VCu₃ (P6₃/mmc) by DFT (PBEsol) (remark: not the ground state) → lowest optical-branch frequency at the BZ center (negative for an imaginary mode) 97.77 cm^-1
Pb₅CdSeTe₅ (P3m1), lattice parameters set to Pb₅ZnSeTe₅ values by DFT (PBEsol) → reciprocal of the direction-averaged inverse hole effective mass 0.177 m_0
PbCdSe2 (P4/mmm), on the lattice of PbHgSe2 by DFT (PBEsol) → calculated Eg 0.00 eV
NbCo (Pmma) by DFT (PBEsol) → mean density of states in a window of roughly ±0.2 eV centred on EF 1.070 states/eV per atom, ⟨vF⟩ 3.204 10⁵ m/s
Ni5BiIn9 (P31m) by r2SCAN meta-GGA → calculated density 8.540 g/cm3, mean nearest-neighbour distance 2.649 Å, lattice parameter a 7.705 Å, unit-cell edge length c 5.808 Å, mean Bi-site bond distance (CN = 11) 3.266 Å
L21 Ni₂CuSn, under biaxial strain of -2% in the (111) plane by SG4 → calculated Eg 0.00 eV
Li4Pb2S5O (Cm) by mBJ → conduction-band effective mass 0.51 m_0
Ag₂CuSnTe₄ (C2) by r2SCAN meta-GGA → calculated density 6.106 g/cm3, mean nearest-neighbour distance 2.638 Å
BaHfSe₃ (I4/mcm) by RS-DDH → calculated Eg 1.41 eV
TaCo₃ (I4/mmm), lattice parameters set to TaIr₃ values by MACE-MPA-0 (machine-learned potential) → modulus of rigidity (Hill average) 44.93 GPa, E_VRH 112.2 GPa, elastic modulus C11 110.6 GPa, elastic modulus C12 50.42 GPa, elastic modulus C13 56.09 GPa, elastic modulus C33 124.5 GPa
LiSr2RuO6 (I4/m) by DFT-LDA (remark: doubtful) → atomic volume 11.2 A^3/atom
Zn₂SnPbAs₂Sb₂ (Ama2) by PET-OMAD-S (machine-learned potential) → atomic volume 28.5 A^3/atom
L12 Pd₃Sn, under biaxial strain of +1.5% in the (111) plane by DFT (PBEsol) → strain energy 6.350 meV per atom, average in-plane stress (tensile positive) 4.178 GPa
Rb₂HgF₆ (Fm3̄m) by PET-MAD-S 1.6 (machine-learned potential) → modulus of rigidity (Hill average) 9.45 GPa, E_VRH 23.91 GPa, elastic modulus C11 27.35 GPa, elastic modulus C12 11.74 GPa, elastic modulus C44 10.74 GPa, polycrystalline Poisson's ratio ν (Hill average) 0.265
NiCo6Pt (P-6m2) by MACE-MPA-0 (machine-learned potential) → modulus of rigidity (Hill average) 101.1 GPa, E_VRH 263.1 GPa, elastic modulus C11 377.0 GPa, elastic modulus C12 161.4 GPa, elastic modulus C13 128.3 GPa, elastic modulus C33 401.2 GPa
HfFeAl₅ (P4/mmm), at 2.5 GPa by SCAN → mean density of states in a window of roughly ±0.2 eV centred on EF 0.373 states/eV per atom
Cd3ZnSSe3 (P3m1) by MACE-MPA-0 (machine-learned potential) → atomic volume 27.6 A^3/atom
RuCoGe2Si2 (R-3m) by SevenNet-l3i5 (machine-learned potential) → B0 142 GPa
CdHg₃Zn₄Se₈ (P3m1), under biaxial strain of -0.8% in the (101̄0) plane by GW (G0W0@r2SCAN) → calculated Eg^dir 0.536 eV
Ni₆Al₅Ge (Cmmm) by DFT (PBEsol) → mean density of states in a window of roughly ±0.4 eV centred on EF 0.400 states/eV per atom
Ba2CuBr6 (I4/mmm) by OFR2 → calculated Eg 0.00 eV
ordered Mg₀.₄Hg₀.₆Te (I4̄m2) by r2SCAN meta-GGA → reciprocal of the direction-averaged inverse hole effective mass 0.175 m_0
PtN₂O₂ (R3̄m) by MACE-MPA-0+D3(BJ) (machine-learned potential) (remark: doubtful: it relaxed to a cell whose proportions differ from the given one's by over 8%) → B0 52 GPa
Ge3S4Te2 (P3m1), +0.5% biaxial strain in the (0001) plane by rev-vdW-DF2 → mean density of states in a window of roughly ±0.2 eV centred on EF 0.467 states/eV per atom, strain energy 0.501 meV per atom, average in-plane stress (tensile positive) 0.717 GPa
rock-salt ZnTe (Fm-3m) by AM05 → atomic volume 22.7 A^3/atom; vs experiment: ZnTe (F-43m): volume 28.08 Å³/atom (diffraction)
ordered PtSi₀.₅Sn₀.₅ (Fdd2) by SOGGA → calculated Eg 0.00 eV
SnCl₂F (I4/mmm), at 6 GPa by r2SCAN meta-GGA → atomic volume 26.3 A^3/atom
hexagonal tungstia (P6/mmm), under biaxial strain of -1% in the (112̄0) plane by MS-PBEl → conduction-band effective mass 0.26 m_0; vs experiment: unstrained WO3 (P21/c): electron mass 0.9 m_e (298 K, approximate value)
HgGaCl₄ (P1̄) by HSEsol → calculated Eg^dir 3.754 eV
TiPd (P4/nmm) by r2SCAN meta-GGA → atomic volume 15.8 A^3/atom; vs experiment: TiPd (Pm-3m): volume 16.08 Å³/atom (diffraction)
C₆Cl₂N₂S₄ (P2₁/c), +2.4% (001) biaxial strain, out-of-plane dimension fixed by rVV10 (remark: doubtful) → reciprocal of the direction-averaged inverse hole effective mass 3.805 m_0
HfPt2S2Se4 (P3m1), -2.4% biaxial strain in the (0001) plane by HSE06+D3 → calculated Eg^dir 1.792 eV, strain energy 14.63 meV per atom, average in-plane stress (tensile positive) -4.442 GPa